Calculated properties

ZrNbN2 (P-6m2), (11-20) surface plane, thickness t = 9.2 Å
functional: optB88-vdW
computed band gap: 0.00 eV

α-PtO2 (P-3m1), sheet, 4 layers
functional: rev-vdW-DF2
computed band gap: 1.33 eV
expt.: PtO2 (P-3m1): band gap = 1.3 eV (film, optical)

ZnS, (10-10)-cut slab, approx. thickness 13 Å, Se instead of the outermost S
functional: HSE06@PBE
computed band gap: 2.72 eV

CoNiSi4 (Pmmn), (100) surface, 5.7 Å film
functional: LDA
computed band gap: 0.00 eV

PbBr2 (P42/mnm), (100) surface plane, thickness t = 10.6 Å
functional: HSE06@PBE
remark: doubtful: the step to a band edge, which was taken from another method's bands, may not hold here
computed band gap: 3.29 eV
expt.: bulk PbBr2 (Pnma): band gap = 4.1 eV (8 K, two-photon excitation spectroscopy)

Na2S (Fm-3m), (110) surface plane, thickness t = 20.3 Å
functional: PBE+D3(BJ)
computed band gap: 2.42 eV

Li2Pd7Pt5Cd2 (I-42m)
functional: GGA-PBE
computed band gap: 0.00 eV

TaVO5 (P21/m), (010) surface plane, thickness t = 5.6 Å
functional: r2SCAN+rVV10
computed band gap: 2.44 eV

Ga3PSb2 (Imm2), (010) surface plane, thickness t = 6.3 Å
functional: GGA-PBE
remark: doubtful: the gap is so narrow that the bands may be crossed or inverted
computed band gap: 0.10 eV

WGe2 (I4/mmm), (001) surface plane, thickness t = 12.3 Å
functional: r2SCAN+rVV10
computed band gap: 0.00 eV

ordered Cs0.5Rb0.5 (P21/m), (010) surface plane, thickness t = 12.6 Å
functional: GGA-PBEsol
computed band gap: 0.00 eV

L12 MnPt3 (Pm-3m), (111) surface, 11.2 Å film
functional: GGA-PBEsol
computed band gap: 0.00 eV